Calculated properties

Crystal; Space group; System; Method; Remark; Result; expt.
In2WO3; P-1; -; DFT-r2SCAN; -; volume 17 Å³/atom; -
CuAuCrO5; P-1; -; r²SCAN+U; -; "D_calc 6.10 g/cc; ΔE vs. competing phases 48 meV per atom; N(E_F) 0.15 per eV per atom"; -
GaNbO4; C2/m; -; DFT-r2SCAN; -; formation energy -2.6 eV per atom; -
La3MoAs5; P21/m; -; r²SCAN+rVV10; -; formation energy -1.1 eV per atom; -
CaNiPd2; P4/mmm; double counting: fixed, bands: r2scan, kelvin: 600; r²SCAN+DMFT at 600 K with a fixed double counting; -; relative DMFT spectral weight of the magnetic ions at the poorer gap edge (taken as 0 for no gap or a gap set by a wide band) 0.00 %; -
Tl2O3; R-3; -; DFT-HSE06; -; calculated lowest direct bandgap 0.21 eV; Tl2O3 (Ia-3): band gap = 1.4 eV
arsenic tritelluride; P3_1; -; r²SCAN+rVV10; -; volume 31 Å³/atom; As2Te3 (C2/m): volume = 28.47 Å³/atom (diffraction)
Li2BaGe; Pmmn; (011)-oriented surface; DFT-r2SCAN; -; vacuum work function 1.8 eV; -
CdSc2O4; Fd-3m; -; DFT-r2SCAN; -; volume 13 Å³/atom; -
MoNi2Si2; C2/c; -; DFT-r2SCAN; -; magnetic moment 0.0 μ_B/atom; -
TaNbSi2N6; C2/c; -; DFT-r2SCAN; -; formation energy -1.1 eV per atom; -
CsEuYF7; Cm; (001) surface; r²SCAN+rVV10; may be polar; surface formation energy 0.6 J m-2; -
Bi2CuCoO6; P2_1/m; -; r²SCAN+U+rVV10; -; formation energy -1.2 eV per atom; -
corundum-type indium(III) sulfide; -; -; DFT-r2SCAN; -; calculated energy band gap 1.0 eV; In2S3 (I41/amd): band gap = 2.1 eV
ZnAl2B2ON4; P2_1; -; DFT-r2SCAN; -; "D_calc 3.62 g/cc; ΔE vs. competing phases 54 meV per atom; cohesive energy 5.80 eV per atom"; -
ordered Hg0.4Zn0.6Te; C2; -; r²SCAN+rVV10; -; "D_calc 6.72 g/cc; ΔE vs. competing phases 4 meV per atom; cohesive energy 2.29 eV per atom"; -
NbV7O8; I-42m; (211)-oriented surface; DFT-r2SCAN; -; surface formation energy 1.4 J m-2; -
Ba2MoO4; I4/mmm; -; DFT-r2SCAN; -; magnetic moment 0.0 μ_B/atom; -
GaTi2SbO8; P21/c; (111) surface; DFT-r2SCAN; -; surface formation energy 1.0 J m-2; -
orthorhombic calcium ferrate(IV); -; -; r²SCAN+U; -; calculated energy band gap 0.0 eV; -
DyFe4Si2; Pnnm; no spin; DFT-r2SCAN; 4f levels left out; calculated energy band gap 0.0 eV; -
YFeSi2; Cmcm; (150)-oriented surface; DFT-r2SCAN; -; vacuum work function 4.0 eV; -
CaNiMoO6; P-1; -; r²SCAN+U; -; formation energy -2.0 eV per atom; -
Lu3Fe2Si2As; Cmcm; -; DFT-r2SCAN; -; incompressibility 95 GPa; -
YMnC2; Cmcm; -; DFT-r2SCAN; -; "G-modulus 118 GPa; Young modulus 289 GPa"; -
Cu3SnO4; C2/m; -; r²SCAN+rVV10; -; "D_calc 6.25 g/cc; cohesive energy 4.48 eV per atom"; -
Ba2LuO3(O2); Pmn2_1; -; DFT-r2SCAN; -; formation energy -2.7 eV per atom; -
Ge2O3; R-3c; -; r²SCAN+U; -; volume 17 Å³/atom; -
InCrO3; R3c; -; DFT-HSE06; -; "calculated lowest direct bandgap 3.70 eV; calculated band gap with SOC 3.55 eV"; -
Mn3Al; Pm-3m; (110)-oriented surface; DFT-r2SCAN; -; vacuum work function 4.1 eV; -
Ni3PdPt2; P4/mmm; -; DFT-r2SCAN; -; "G-modulus 91 GPa; Young modulus 239 GPa"; -
ZnZrWO6; Pbcn; -; r²SCANh; -; calculated energy band gap 4.7 eV; -